DFT results

| Formula | Symmetry | lab value | Functional | Vibrationally corrected r²SCAN volume at 300 K [Å^3/atom] |
|---|---|---|---|---|
| MoTi4C5 | R-3m | - | r2SCAN, at 300 K with vibrations | 10.26 |
| ordered ZrSn0.25Si0.75 | P2_1/m | - | r2SCAN, at 300 K with vibrations | 19.20 |
| Tm2SrO4 | Pnma | volume 14.26 Å³/atom (diffraction) | r2SCAN, at 300 K with vibrations | 14.14 |
| antiperovskite AlLu3C | Pm-3m | - | r2SCAN, at 300 K with vibrations | 21.16 |
| AlNi4La2Si3 | P-4m2 | - | r2SCAN, at 300 K with vibrations | 16.57 |
| AlV2C MAX phase | P6_3/mmc | - | r2SCAN, at 300 K with vibrations | 11.94 |
| NiGdC2 | Amm2 | - | r2SCAN, at 300 K with vibrations | 12.57 |
| NiSc3Si3 | C2/m | - | r2SCAN, at 300 K with vibrations | 16.85 |
| Ga4Ni4Y3 | Immm | - | r2SCAN, at 300 K with vibrations | 17.22 |
| CsCl-type AlNi | - | volume 11.96 Å³/atom (diffraction) | r2SCAN, at 300 K with vibrations | 11.89 |
| CdInAsS | R3m | - | r2SCAN+rVV10, at 300 K with vibrations | 26.82 |
| CdS | P6_3mc | CdS (F-43m): volume 24.81 Å³/atom (diffraction) | r2SCAN, at 300 K with vibrations | 25.52 |